According to HISS, FeCo4Pd3Pt3Cu in Pm (remark: doubtful: the cell isn't fully relaxed) has an average volume per atom of 14.2 A^3/atom. According to DFT (r2SCAN), ScTiSi in P4/nmm has an average volume per atom of 18.2 A^3/atom. At the hybrid DFT (HSE06) level, orthorhombic cadmium stannate shows an average volume per atom of 12.7 A^3/atom. Experiment gives it a volume of 12.51 Å³/atom (diffraction). According to DFT (r2SCAN), La₂Fe₂CoPtB₄ in C222 has an average volume per atom of 14.1 A^3/atom. At the DFT (r2SCAN) level, Ni₄PdAlGa₂ in P4/mmm shows an average volume per atom of 12.0 A^3/atom. At the DFT (r2SCAN) level, NbIr3 in R-3m shows an average volume per atom of 14.8 A^3/atom. When NbIr3 (Pm-3m) is measured, the volume is 14.75 Å³/atom (diffraction). According to DFT (r2SCAN), FrRuF6 in R-3m has an average volume per atom of 19.4 A^3/atom. According to DFT (r2SCAN), VRu3Ge2 in P4/mmm has an average volume per atom of 13.5 A^3/atom. At the r²SCAN+rVV10 level, ordered Ba₀.₅Sr₀.₅Co₂O₃ in C2/m shows an average volume per atom of 13.7 A^3/atom. According to hybrid DFT (HSE06), Sr₂IrPtSn₄ in Amm2 has an average volume per atom of 24.6 A^3/atom. According to GAM, Al₃B₂As₅ in Imm2 has an average volume per atom of 19.5 A^3/atom. At the PET-MAD-S 1.6 (machine-learned potential) level, GaAl2B2P2N3 in Cm shows an average volume per atom of 11.4 A^3/atom. According to mBEEF, CsCrSe₂ in R3m has an average volume per atom of 26.9 A^3/atom. At the PET-MAD-S 1.6 (machine-learned potential) level, ordered Rb₂Se₀.₅Te₀.₅ in R-3m shows an average volume per atom of 47.2 A^3/atom. At the PET-OMat-S (machine-learned potential) level, Sc₃Hf₂ZrRu₃Ir₃ in Imm2 shows an average volume per atom of 17.0 A^3/atom. At the PET-OMAD-S (machine-learned potential) level, Ti₅Mo₃ in Pmm2 shows an average volume per atom of 15.9 A^3/atom. According to DFT (r2SCAN), RhNi₄ in I4/mmm (remark: doubtful) has an average volume per atom of 11.3 A^3/atom. At the SevenNet-0 (machine-learned potential) level, RbLiRuF₆ in P312 shows an average volume per atom of 17.0 A^3/atom. At the DFT-PBEsol level, ordered CuInTe₀.₅Se₀.₅S in P1 shows an average volume per atom of 23.6 A^3/atom. At the MACE-MPA-0 (machine-learned potential) level, double perovskite Cs₂AgAuCl₆ in I4/mmm shows an average volume per atom of 31.7 A^3/atom. In experiments on Cs2AgAuCl6 (I4/mmm), the volume is 29.98 Å³/atom (diffraction). At the SOGGA level, YAuAgGa in Imm2 shows an average volume per atom of 18.7 A^3/atom. According to DFT-PBEsol, Cs₂ReFBr₅ in I4mm (remark: not the ground state) has an average volume per atom of 32.8 A^3/atom. At the DFT-PBEsol level, MgNbRuAl in F-43m shows an average volume per atom of 15.3 A^3/atom. At the PET-MAD-S 1.6+D3(BJ) (machine-learned potential) level, YInSeS₂ in Cm shows an average volume per atom of 26.5 A^3/atom. According to PET-OMAD-S (machine-learned potential), ordered Ge₀.₅Sn₀.₅Se₀.₁₂₅S₀.₃₇₅Te₀.₅ in Pm has an average volume per atom of 25.3 A^3/atom. At the LDA+U level, CdZnGe2As4 in I-4 shows an average volume per atom of 23.0 A^3/atom. According to PET-OMat-S (machine-learned potential), Ag₂HgBr₄ (silver tetrabromomercurate) in I-4 has an average volume per atom of 34.4 A^3/atom. According to EAM (force field), WCu₄Al₃ in P4/mmm (remark: doubtful: it relaxed to a cell whose proportions differ from the given one's by over 8%) has an average volume per atom of 14.3 A^3/atom. According to hybrid DFT (HSE06), Nb₂Cr₃C₂ in C2/m has an average volume per atom of 10.8 A^3/atom. At the DFT (r2SCAN) level, Ti₂ZnN in Cmcm shows an average volume per atom of 12.6 A^3/atom. At the DFT (r2SCAN) level, Zr₈Ga₄BC₃ in R-3m shows an average volume per atom of 17.1 A^3/atom. According to hybrid DFT (HSE06), HfTi₅CuTe₂ in Amm2 has an average volume per atom of 18.0 A^3/atom.